DFT results

r²SCAN+rVV10 gives Ga3InTe2Se2 (P3m1) a computed band gap of 0.64 eV. SCAN gives Si2GeO6 (C2) (-3% biaxial strain in the (001) plane, other dimensions held) a computed band gap of 5.28 eV. HSEsol gives In2NAs (P-4m2) a computed band gap of 0.00 eV. DFT (LDA) gives La2ScFeO6 (P4/mmm) (at 6 GPa) a computed band gap of 0.00 eV. RPBE gives TiHfMg2O6 (I4mm) a computed band gap of 3.10 eV. GW (G₀W₀@PBE) gives MgZn2O3 (P3m1) a computed band gap of 2.60 eV. In experiments on MgZn2O3 (alloy, P63mc), the band gap is 3.99 eV (film, optical transmission). DFT (PBEsol) predicts that AlIn7P3Sb5 (P3m1) (under biaxial strain of +0.8% in the (0001) plane) has a computed band gap of 0.00 eV. DFT (LDA) predicts that GeMnO3 (R-3) (on the lattice of GeTiO3) has a computed band gap of 0.29 eV.